With PBEsol+D3(BJ)-ATM+SOC, we obtain for Fr₂TlInBr₆ (Fm3̄m, no. 225) a formation energy of -1.4 eV per atom.
With HSE06, we obtain for GdGa3O6 (R3) a bulk modulus of 184 GPa.
With PBEsol, we obtain for NbTi₃CN₃ (P3m1, no. 156) a bulk modulus of 274 GPa.
Calculations on TaNbCu₃Al₃ (P4mm, no. 99) (+3% (001) biaxial strain, out-of-plane dimension fixed) with r2SCAN (remark: without LO-TO splitting) yield a highest zone-center phonon of 308 cm⁻¹.
Experiment gives TaPO5 (P21/c) a volume of 14.08 Å³/atom (diffraction). Calculations on TaPO₅ (P4/nmm, no. 129) with r2SCAN+D3(BJ) yield a volume of 12 Å³ per atom.
With PBEsol, we obtain for Ru₂Co₂Ni (P2/m, no. 10) (under biaxial strain of -2% in the (001) plane) a density of states within about 0.2 eV of the Fermi level of 1.229 states/eV per atom, a spin polarisation near the Fermi level of -25.15 %, a largest spin moment on one atom of 1.732 μB, an energy relative to the unstrained cell of 18.05 meV/atom and a mean in-plane stress, positive in tension of -12.94 GPa.
With vdW-DF-C09, we obtain for AgBO₂ (I4̄2d, no. 122) a theoretical band gap of 1.3 eV.
Calculations on CdTiRuIr (Imm2, no. 44) with HSE06 yield a theoretical band gap of 0.0 eV.
With HSE06, we obtain for ordered Hf₀.₂₅Ti₀.₅Zr₀.₂₅O₂ (Imm2, no. 44) a density of 5.973 g/cm³, a mean distance to the nearest neighbour of 1.962 Å, a lattice constant a of 6.655 Å, a lattice constant b of 6.672 Å, a lattice constant c of 6.179 Å and a mean distance from the Zr site to its 6 nearest neighbours of 2.082 Å.
With HSE06, we obtain for CuGa₃Sb₂Se₂ (P4̄m2, no. 115) (keeping the CuGa₃As₂Se₂ lattice) a theoretical band gap of 0.7 eV.
In experiments on MgSe (Fm-3m), the formation enthalpy is -272 kJ/mol (NaCl type (B1), 298 K). Calculations on rock-salt MgSe (Fm-3m) with HSE06 (remark: doubtful: it includes the strain energy of another functional's geometry) yield a formation energy of -1.4 eV per atom.
With PBEsol, we obtain for NiAl3 (C2/m) (-1% uniaxial strain along [100]) a volume of 14 Å³ per atom.
Calculations on AgCuHgGeTe4 (I-4) with PBEsol yield a volume of 30 Å³ per atom.
With r2SCAN, we obtain for Sr₂PdAl₂Ga (P6̄m2, no. 187) a formation energy of -0.5 eV per atom.
With r2SCAN, we obtain for CsCl-type ZnMn (keeping the TaMn lattice) a mean distance to the nearest neighbour of 2.637 Å and a mean distance from the Zn site to its 8 nearest neighbours of 2.637 Å.
With HSE06, we obtain for TiV₂N (P4/nmm, no. 129) a lowest optical phonon at the zone centre (negative if imaginary) of 73.79 cm⁻¹.
With HSE06, we obtain for YAu₅ (P6/mmm, no. 191) a density of states within about 0.2 eV of the Fermi level of 0.368 states/eV per atom, a shear modulus (Hill average) of 27.77 GPa, a Young's modulus (Hill average) of 77.50 GPa, an elastic constant C11 of 174.1 GPa, an elastic constant C12 of 102.7 GPa and an elastic constant C13 of 92.44 GPa.
With r2SCAN, we obtain for Sn₃Sb₂Se₆ (P3̄1m, no. 162) a formation energy of -0.3 eV per atom.
With EV93, we obtain for K₂Al₂P₂S (C2/m, no. 12) (remark: doubtful) an electron effective mass of 0.40 electron masses.
Calculations on LiLa2CuO2S2 (P-4m2) with AM05 yield a mean electronic relative permittivity of 6.442, a long-wavelength refractive index (mean over directions) of 2.538 and a birefringence (extraordinary less ordinary index) of -0.144.
With HLE16, we obtain for YSAt (P2₁/m, no. 11) (keeping the BiSAt lattice) a mean electronic relative permittivity of 3.860 and a long-wavelength refractive index (mean over directions) of 1.965.
Calculations on Hf₅NbAu₂ (P4̄m2, no. 115) with PBEsol yield a density of states within about 0.4 eV of the Fermi level of 0.809 states/eV per atom, a shear modulus (Hill average) of 76.67 GPa, a Young's modulus (Hill average) of 196.6 GPa, a highest zone-centre vibration of the computed cell of 246.6 cm⁻¹, an energy of mixing from Nb3Au and Hf3Au in the Pm-3n structure of -19.27 meV/atom and a Poisson's ratio (Hill average) of 0.282.
With MS-PBEl, we obtain for Y₃PBi₂ (P3̄m1, no. 164) a formation energy of -1.2 eV per atom.
Calculations on Ag₂Al (C2/m, no. 12) with SG4 yield a volume of 16 Å³ per atom.